Compound, Symmetry, System, Theory, Remark, Result, lab value
KRhF6, R-3, -, HSE, -, volume 16 Å^3/atom, -
high-temperature tetragonal NbPO5, -, (100) in-plane biaxial strain of +0.8%, HSE, -, computed band gap Eg 5.0 eV, -
Zr3Nb3N4, R32, in the Zr3Mo3N4 lattice, r²SCAN, -, e-ph resistivity at 300 K (I ∥ ab) 88.50 micro-ohm cm; c-axis ρe-ph at 300 K 124.4 micro-ohm cm; EPC constant λ 0.764; electron mean free path at 300 K 1.933 nm, -
InAl2AsP2, P3m1, -, r²SCAN, -, volume 23 Å^3/atom, -
YMo2B6, P6/mmm, -, optB88-vdW, doubtful: it includes the strain energy of another functional's geometry, ΔHf -0.4 eV atom⁻¹, -
Ta5Nb3Se4, I4mm, -, r²SCAN+D3(BJ), -, volume 19 Å^3/atom, -
Sb4AlN5, R3m, on the lattice of In4AlN5, SCAN+rVV10, -, electronic DOS in a window of about ±0.2 eV centered on the Fermi energy 0.317 states/eV per atom, -
RbLiZrF6, P312, -, r²SCAN+D3(BJ)-ATM, -, volume 17 Å^3/atom, -
ZnHg4SSe4, Imm2, -, LDA, -, ΔHf -0.3 eV atom⁻¹, -
WRh2Cu, Fmmm, -, vdW-DF3-opt1, -, electronic DOS in a window of about ±0.4 eV centered on the Fermi energy 0.504 states/eV per atom, -
W8Hg, I4/mmm, -, CHGNet 0.3.0 (machine-learned potential), without LO-TO splitting, highest phonon wavenumber at q = 0 (without LO–TO splitting) 170 1/cm, -
BiScF6, R-3, -, r²SCAN, doubtful, hole conductivity effective mass (directional harmonic mean) 0.832 m_0, -
Cu2CdGeTe2Se2, Fmm2, -, HSE, -, computed band gap Eg 0.6 eV, -
InAl3P2Sb2, C2, -, HSE, -, me* 0.36 m_0, -
TaNbNi4Al6, I4/mmm, -, optPBE-vdW, -, volume 14 Å^3/atom, -
TiVSeTe3, P3m1, -, GGA-PBEsol, -, magnetic moment per atom 0.2 μ_B/atom, -
Ga2AlB2N5, Cm, -, LDA, -, volume 9 Å^3/atom, -
ZrFeRhGa, F-43m, at 3 GPa, MS-B86bl, -, volume 14 Å^3/atom, -
NbV2Si6, C222, -, N12, -, ΔHf -0.8 eV atom⁻¹, -
Lu3C2, P-3m1, -, r²SCAN, -, electronic DOS in a window of about ±0.2 eV centered on the Fermi energy 0.389 states/eV per atom, -
α-Ti, -, -, r²SCAN, -, "electronic DOS in a window of about ±0.2 eV centered on the Fermi energy 0.934 states/eV per atom; Fermi velocity averaged over the Fermi surface 3.111 10⁵ m/s; Drude ħω_p (rms average over x, y and z) 3.904 eV; basal-plane Drude plasma energy ħω_p 3.840 eV; c-axis Drude plasma frequency 4.029 eV; direction-averaged ρλ 12.09 10⁻¹⁶ Ω m²", plasma energy = 2.52 eV (Drude fit by eye to infrared optical constants)
Zn3Cd2In2S8, F222, (001) in-plane biaxial strain of -3.6%, HSE, -, computed band gap Eg 2.3 eV, -
CsRbLi3I5, Cm, -, r²SCAN, without LO-TO splitting, highest phonon wavenumber at q = 0 (without LO–TO splitting) 303 1/cm, -
alpha-cristobalite SiO2, P4_12_12, -, LDA, -, volume 14 Å^3/atom, volume = 14.27 Å³/atom (diffraction)
InGaAl2N4, Amm2, -0.5% biaxial strain in the (001) plane, PBEsol on HSE06 bands+SOC, -, "isotropic average of the electron mobility at T = 300 K 1032 cm2/V·s; average electron mobility in the strained plane at 300 K 1057 cm2/V·s; μe at 300 K (⊥ strained plane) 982.0 cm2/V·s; isotropically averaged hole mobility (T = 300 K) 74.26 cm2/V·s; μp (∥ strained plane, avg., 300 K) 88.63 cm2/V·s; out-of-plane hole mobility at 300 K (normal to the strain plane) 45.51 cm2/V·s", -
ZnHg4Te5, R3m, -, GGA-PBEsol, -, volume 33 Å^3/atom, -
Be2Zn3S4Se, I-4m2, -, HSE, -, computed smallest valence-to-conduction band gap at the same k-point 3.868 eV; hole conductivity effective mass (directional harmonic mean) 0.439 m_0, -
Cd6HgTe7, R3m, -, r²SCAN, without LO-TO splitting, highest phonon wavenumber at q = 0 (without LO–TO splitting) 159 1/cm, -
Ti3Ru2Ir, P4/mmm, -, r²SCAN, -, "electronic DOS in a window of about ±0.2 eV centered on the Fermi energy 0.567 states/eV per atom; Drude ħω_p (rms average over x, y and z) 4.232 eV; basal-plane Drude plasma energy ħω_p 4.630 eV; c-axis Drude plasma frequency 3.294 eV; direction-averaged ρλ 12.67 10⁻¹⁶ Ω m²; in-plane ρ0 × λ (⊥ c) 10.36 10⁻¹⁶ Ω m²", -
VSn2S5Se, P3m1, in the ZrSn2S5Se lattice, rVV10, -, lowest q = 0 optical phonon frequency ν_opt (minus sign if imaginary) -128.5 1/cm, -
Ca3SbBr2Cl, P4/mmm, -, DD-RSH-CAM, -, computed band gap Eg 3.3 eV, -
CdSnSe2, P4/mmm, in the CdPbSe2 lattice, SevenNet-0 (machine-learned potential), without LO-TO splitting, highest phonon wavenumber at q = 0 (without LO–TO splitting) 83 1/cm, -